Sr₂MgO₂Cl₂ [I4/mmm, tetragonal] was studied in r2SCAN+rVV10, where its net magnetization equals 0.00 μB/atom.
Within r2SCAN+rVV10, NaLa₂FeO₆ [P2₁/c, monoclinic] is found to have an E_f of -2.74 eV per atom.
Zn₂P₂S₆ [C2/m, monoclinic] was studied in HSE06, where its calculated lowest direct bandgap equals 3.57 eV.
Ac₆AsS₅ [C2/m, monoclinic] was studied in r2SCAN, where its E_f equals -2.23 eV per atom.
Zr₂MoC₃ (101̄2) [P6₃/mmc, hexagonal] was studied in r2SCAN, where its surface energy γ equals 2.34 J/m2.
Within r2SCAN, GdIn31O48 [P1] is found to have a cell volume per atom of 13.3 Å^3/atom.
Within r2SCAN, CsSc₇Ir₄Pt₄Al₃Te₂ [Pmmm, orthorhombic] is found to have an E_f of -1.19 eV per atom.
Measurements on LaFeO3 (Pnma) find a saturation moment per atom of 0.0088 μB (orthorhombic perovskite, single crystal, in a saturating field, weak ferromagnetic moment of canted antiferromagnet). orthorhombic LaFeO₃ [Pnma, orthorhombic] was studied in r2SCAN+U, where its net magnetization equals 0.00 μB/atom.
As measured, Ta2O5 (phase not stated) has a formation enthalpy of -488.8 kcal/mol (298 K, combustion calorimetry). Within r2SCAN, Ta₂O₅ [P6/mmm, hexagonal] is found to have an E_f of -2.95 eV per atom.
Within r2SCAN, Na₂HfNbSi₂O₈(PO₄) [Cc, monoclinic] is found to have an E_f of -2.90 eV per atom.
Mg₃WO₆ [R3̄, rhombohedral] (compare: mixture) was studied in RPBE, where its Eg (RPBE) equals 3.26 eV.
CsAlW₂O₈ [P3̄m1, trigonal] was studied in DD-r2SCANH with spin-orbit coupling, where its calculated band gap equals 8.46 eV.
Ag3Cr4S8 [R3m] was studied in r2SCAN (remark: the magnetic order is undecided), where its largest site-resolved magnetic moment equals 2.70 μ_B, its magnetization equals 0.45 T, its absolute value of the spin polarization at EF equals 99 % and its FM stabilisation energy against the most favourable competing order equals 1 meV per magnetic atom.
Within r2SCAN, CsAgZrS₃ [Cmcm, orthorhombic] (elements: metals) is found to have a minimum swap energy ΔE_swap over pairs of unlike atoms of 0.72 eV.
AgWO4 [P-1] (element: O) was studied in r2SCAN+U, where its formation energy of a surface O vacancy equals 0.75 eV.
Measurements on SrGeO3 (triclinic, P-1) find a density of 4.47 g/cm³ (direct density measurement). cubic perovskite SrGeO₃ was studied in r2SCAN, where its volumetric mass density equals 6.29 g/cm^3, its signed distance to the hull of all other phases (positive above) equals 84 meV atom⁻¹ and its atomization energy per atom equals 5.28 eV per atom.
Cr₂GeO₆ [Pnma, orthorhombic] was studied in r2SCAN, where its E_f equals -2.00 eV per atom.
Within r2SCAN, Cr₃Si₄ [I4/mmm, tetragonal] is found to have a volumetric mass density of 5.49 g/cm^3, a signed distance to the hull of all other phases (positive above) of 64 meV atom⁻¹, an atomization energy per atom of 4.35 eV per atom and a DOS at the Fermi level of 0.36 per eV per atom.
Within HSE06, BiMg₂AlO₆ [R3, rhombohedral] is found to have a cell volume per atom of 10.7 Å^3/atom.
When Si2ON2 (Cmc21) is measured, the volume is 11.82 Å³/atom (diffraction). Si₂ON₂ [R3̄m, rhombohedral] was studied in rev-vdW-DF2, where its cell volume per atom equals 10.5 Å^3/atom.
Zr₂Ga₃ [Fdd2, orthorhombic] was studied in r2SCAN, where its volumetric mass density equals 7.25 g/cm^3, its signed distance to the hull of all other phases (positive above) equals -3 meV atom⁻¹, its atomization energy per atom equals 4.66 eV per atom and its DOS at the Fermi level equals 0.46 per eV per atom.
Within r2SCAN, Ti₄AlSnB₃N [P6̄m2, hexagonal] is found to have a cell volume per atom of 12.3 Å^3/atom.
Within r2SCAN+U+rVV10, CuMgTeSe₃O₁₀ [P1̄, triclinic] is found to have a calculated lowest direct bandgap of 2.25 eV.
Within r2SCAN+rVV10, Ta₁₀B₁₀Sb [Cmmm, orthorhombic] is found to have a cell volume per atom of 11.8 Å^3/atom.